* Mn2TiGa in Fm-3m: r²SCAN calculated VBM–CBM gap 0.00 eV
* Nb2O5 in P2: HSE06 calculated Eg (direct) 4.23 eV, theoretical density 5.13 g cm⁻³, decomposition energy ΔEd (compound minus competing phases) 40 meV per atom; vs experiment: density 4.55 g/cm³ (H, 298 K, X-ray density); Nb2O5 (orthorhombic T-phase, Pbam): band gap 3.42 eV (powder, UV-vis spectroscopy)
* tetragonal Sr₂Bi₂IBr in P4mm, tetragonal, species: O2: rev-vdW-DF2 exothermicity of the O₂ uptake reaction 8.63 eV per molecule, first-step gravimetric O₂ capacity 0.6 %
* L12 TaRh3 in Pm-3m: PBEsol intrinsic resistivity at 300 K 8.1 uOhm cm
* orthorhombic Li-In-Ga compound LiInGa in Pmma, orthorhombic, wavelength: 250, thickness: 10: PBEsol, from the optical spectrum Drude plasma frequency 5.33 eV
* rhombohedral sodium tantalum oxide in R3c, rhombohedral: r2SCAN, for one domain at 0 K magnitude of the longitudinal piezoelectric coefficient d33 along c 24.9 pC/N
* monoclinic Hg₃TaClF₅ in Cm, monoclinic: r2SCAN+rVV10 E_f -2.20 eV per atom
* AgO in P42/mmc: PBEsol intrinsic resistivity at 300 K 77.1 uOhm cm